## YZrNO2 (I212121, #24), at 12 GPa
DFT-r2SCAN results
me*: 0.57 m_e

## Nb2Se (C2/m, #12)
DFT-PBEsol results
lattice constant a: 13.87 Å
lattice parameter b: 3.393 Å
unit-cell parameter c: 9.251 Å
ρ: 8.086 g/cm³
mean distance to the closest neighbouring atom: 2.653 Å
conventional unit-cell parameter β: 92.35 °
experiment: a = 13.992, b = 3.422, c = 9.283 Å (crystal structure determination, on the paper's own axes)

## WTiMo2S8 (Imm2, #44), under uniaxial strain of +2.4% in the [001] direction
r²SCAN+D3(BJ) results
calculated E_gap: 0.0 eV

## TiNbMoCu (Pmmm, #47), (001) in-plane biaxial strain of +1%
DFT-r2SCAN results
longest Ti–X distance (X = first-shell neighbor): 3.266 Å
strain component in the direction normal to (001): -0.934 %